At the rev-vdW-DF2 level, rhombohedral SnSi3C2Ge2 (R3m) shows a lattice parameter along the a axis of 3.165 Å, a cell length c of 44.71 Å, a ρ of 4.781 g/cm3 and an average nearest-neighbour interatomic distance of 2.148 Å.
At the GGA-PBE level, tetragonal Ni9TbSi2 (I41/amd) shows a lattice parameter along the a axis of 9.754 Å and a cell length c of 6.153 Å.
According to GGA-PBE, monoclinic GaInNAs (Pm) (-0.5% biaxial strain in the (001) plane) has a lattice parameter along the a axis of 6.562 Å, a b-axis length of 3.742 Å, a cell length c of 12.86 Å, a ρ of 5.843 g/cm3, an average nearest-neighbour interatomic distance of 2.183 Å and a d_min(In–first shell) of 2.180 Å.
According to GGA-PBEsol, TiSi2O6 (C222) (at 2 GPa) has a lattice parameter along the a axis of 5.125 Å, a b-axis length of 9.357 Å, a cell length c of 5.803 Å, a ρ of 2.387 g/cm3 and an average nearest-neighbour interatomic distance of 1.637 Å.
According to GGA-PBE, trigonal GaIn2P3 (P3m1) (+1% biaxial strain in the (0001) plane) has a lattice parameter along the a axis of 4.147 Å, a cell length c of 10.03 Å, a ρ of 4.362 g/cm3, an average nearest-neighbour interatomic distance of 2.488 Å, a d_min(Ga–first shell) of 2.383 Å and a d_max from Ga to its first coordination shell of 2.497 Å.
According to GGA-PBE, monoclinic Hf5N5O2 (C2/m) (-0.8% biaxial strain in the (001) plane) has a lattice parameter along the a axis of 10.32 Å, a b-axis length of 3.044 Å, a cell length c of 9.166 Å, a ρ of 11.89 g/cm3, an average nearest-neighbour interatomic distance of 2.164 Å and a d_min(Hf–first shell) of 2.117 Å.
According to GGA-PBEsol, hexagonal VTaC2 (P-6m2) (at 3 GPa) has a lattice parameter along the a axis of 3.010 Å, a cell length c of 4.987 Å, a ρ of 10.86 g/cm3, an average nearest-neighbour interatomic distance of 2.111 Å and a V-site bond length averaged over the 6 nearest neighbours of 2.081 Å.
According to GGA-PBE, monoclinic Zn4CdMgO6 (Cm) (-2.4% uniaxial strain along [010]) has a lattice parameter along the a axis of 17.67 Å, a b-axis length of 3.258 Å, a cell length c of 5.396 Å, a ρ of 5.283 g/cm3, an average nearest-neighbour interatomic distance of 2.006 Å and a d_min(Mg–first shell) of 1.945 Å.
At the r²SCAN level, a sheet of In4Se3S shows a lattice parameter along the a axis of 3.998 Å, a b-axis length of 6.919 Å, an average nearest-neighbour interatomic distance of 2.606 Å and an out-of-plane distance between the outermost atoms of 5.372 Å.
At the GGA-PBEsol level, anatase titania (I41/amd) shows a lattice parameter along the a axis of 3.773 Å, a cell length c of 9.564 Å, a ρ of 3.896 g/cm3, an average nearest-neighbour interatomic distance of 1.930 Å, a d_min(O–first shell) of 1.930 Å and a d_max from O to its first coordination shell of 1.985 Å. Experimentally, it has a = 3.785, c = 9.513 Å (anatase, powder, diffraction database) and a density of 3.9 g/cm³ (anatase).
According to rev-vdW-DF2, Sn2SSe (Pmn21) (-2% biaxial strain in the (010) plane) has a lattice parameter along the a axis of 4.028 Å, a b-axis length of 11.64 Å, a cell length c of 4.327 Å, a ρ of 5.703 g/cm3, an average nearest-neighbour interatomic distance of 2.719 Å and a d_min(Sn–first shell) of 2.641 Å.
According to GGA-PBEsol, trigonal Ga3As2Sb (P3m1) has a lattice parameter along the a axis of 4.114 Å, a cell length c of 10.08 Å, a ρ of 5.402 g/cm3 and an average nearest-neighbour interatomic distance of 2.480 Å.
At the GGA-PBE level, cubic GaCuCo3 (P213) shows a lattice parameter along the a axis of 6.193 Å.
According to GGA-PBEsol, orthorhombic CrCS (Pmn21) (-0.8% biaxial strain in the (001) plane) has a lattice parameter along the a axis of 2.866 Å, a b-axis length of 5.181 Å, a cell length c of 4.293 Å, a ρ of 5.004 g/cm3, an average nearest-neighbour interatomic distance of 1.797 Å and a d_min(S–first shell) of 1.715 Å.
According to rVV10, monoclinic BiSbAs2O8 (Pm) (+3% uniaxial strain along [001]) has a lattice parameter along the a axis of 4.773 Å, a b-axis length of 7.233 Å, a cell length c of 5.366 Å, a ρ of 5.492 g/cm3, an average nearest-neighbour interatomic distance of 1.793 Å and a d_min(O–first shell) of 1.701 Å.
At the GGA-PBEsol level, tetragonal VTaO5 (I4mm) (at 20 GPa) shows a lattice parameter along the a axis of 5.113 Å, a cell length c of 7.169 Å, a ρ of 5.527 g/cm3, an average nearest-neighbour interatomic distance of 1.732 Å, a d_min(V–first shell) of 1.619 Å and a d_max from V to its first coordination shell of 1.764 Å.
At the rVV10 level, SnGeSb4Te8 (C2/m) shows a lattice parameter along the a axis of 27.84 Å, a b-axis length of 4.402 Å, a cell length c of 7.646 Å, a ρ of 6.051 g/cm3, an average nearest-neighbour interatomic distance of 3.070 Å and a ∠(a, c) of the conventional cell of 95.42 °.
At the GGA-PBE level, cubic double perovskite OsCaBa2O6 shows a lattice parameter along the a axis of 8.441 Å, a ρ of 6.637 g/cm3, an average nearest-neighbour interatomic distance of 2.185 Å, a d_min(Ca–first shell) of 2.278 Å and a d_max from Ca to its first coordination shell of 2.278 Å. In the lab, it shows a = 8.319 Å (double perovskite).
According to GGA-PBEsol, NaTaN2 (R-3m) has a lattice parameter along the a axis of 3.111 Å, a cell length c of 16.92 Å, a ρ of 8.146 g/cm3 and an average nearest-neighbour interatomic distance of 2.200 Å. When NaTaN2 (R-3m) is measured, a = 3.13, c = 17.013 Å (293 K, powder X-ray diffraction).
At the GGA-PBEsol level, trigonal ordered Ge0.625Si0.375 (P3m1) shows a lattice parameter along the a axis of 3.933 Å, a cell length c of 12.91 Å, a ρ of 4.295 g/cm3, an average nearest-neighbour interatomic distance of 2.400 Å, a d_min(Ge–first shell) of 2.389 Å and a d_max from Ge to its first coordination shell of 2.468 Å.
At the GGA-PBE level, orthorhombic SnIr2Mn2Si (Pmn21) (+2% biaxial strain in the (001) plane) shows a lattice parameter along the a axis of 4.145 Å, a b-axis length of 6.280 Å, a cell length c of 7.437 Å, a ρ of 11.00 g/cm3, an average nearest-neighbour interatomic distance of 2.513 Å and a d_min(Sn–first shell) of 2.589 Å.
At the GGA-PBE level, orthorhombic Ni3Pt4Fe3Mn2 (Amm2) shows a lattice parameter along the a axis of 3.699 Å, a b-axis length of 16.14 Å, a cell length c of 5.371 Å, a ρ of 12.78 g/cm3, an average nearest-neighbour interatomic distance of 2.623 Å and a d_min(Pt–first shell) of 2.632 Å.
According to GGA-PBEsol, cubic Ga2PdLi (Fm-3m) has a lattice parameter along the a axis of 6.094 Å, a ρ of 7.418 g/cm3 and an average nearest-neighbour interatomic distance of 2.639 Å. Experimentally, Ga2PdLi (Fm-3m) has a = 6.055 Å (diffraction).
At the GGA-PBEsol level, tetragonal AlInYN3 (P4mm) shows a lattice parameter along the a axis of 3.296 Å, a cell length c of 13.33 Å, a ρ of 6.253 g/cm3, an average nearest-neighbour interatomic distance of 2.139 Å, a d_min(N–first shell) of 2.035 Å and a d_max from N to its first coordination shell of 2.599 Å.
According to GGA-PBE, Er2MnB2 (P42/mnm) has a lattice parameter along the a axis of 5.712 Å and a cell length c of 9.778 Å.
At the GGA-PBE level, monoclinic Al2ZnNiBe2 (Pm) (at 8 GPa) shows a lattice parameter along the a axis of 5.427 Å, a b-axis length of 4.756 Å, a cell length c of 6.262 Å, a ρ of 4.406 g/cm3, an average nearest-neighbour interatomic distance of 2.234 Å and a d_min(Ni–first shell) of 2.215 Å.
At the GGA-PBE level, scheelite-type strontium molybdate shows a lattice parameter along the a axis of 5.469 Å, a cell length c of 12.19 Å, a ρ of 4.508 g/cm3, an average nearest-neighbour interatomic distance of 1.925 Å, a d_min(Mo–first shell) of 1.786 Å and a d_max from Mo to its first coordination shell of 1.786 Å. When SrMoO4 (I41/a) is measured, a = 5.38, c = 11.98 Å (H0_4 type) and the density is 4.662 g/cm³ (298 K).
At the GGA-PBEsol level, cubic dititanium carbide shows a lattice parameter along the a axis of 8.550 Å, a ρ of 4.580 g/cm3 and an average nearest-neighbour interatomic distance of 2.090 Å. Experiment gives it a = 8.6 Å (ordered carbon vacancies, 33 at.% C).
According to GGA-PBE, monoclinic Bi2AuMg4Sb3 (Pm) has a lattice parameter along the a axis of 7.430 Å, a b-axis length of 4.770 Å, a cell length c of 8.742 Å, a ρ of 5.788 g/cm3, an average nearest-neighbour interatomic distance of 2.828 Å and a ∠(a, c) of the conventional cell of 93.91 °.
At the PBE+D3(BJ) level, Mo4S3Te5 (Pm) (+3% biaxial strain in the (001) plane) shows a lattice parameter along the a axis of 5.943 Å, a b-axis length of 3.454 Å, a cell length c of 13.34 Å, a ρ of 6.785 g/cm3, an average nearest-neighbour interatomic distance of 2.548 Å and a d_min(Mo–first shell) of 2.402 Å.
At the r²SCAN level, monoclinic ordered Sn0.25Ge0.375Si0.375 (Cm) shows a lattice parameter along the a axis of 13.68 Å, a b-axis length of 4.076 Å, a cell length c of 7.141 Å, a ρ of 4.572 g/cm3, an average nearest-neighbour interatomic distance of 2.472 Å and a ∠(a, c) of the conventional cell of 100.0 °.
According to LDA, monoclinic Al2GaInO6 (Cm) (+1% uniaxial strain along [001]) has a lattice parameter along the a axis of 11.25 Å, a b-axis length of 2.981 Å, a cell length c of 6.239 Å, a ρ of 5.505 g/cm3, an average nearest-neighbour interatomic distance of 1.871 Å and a d_min(Al–first shell) of 1.738 Å.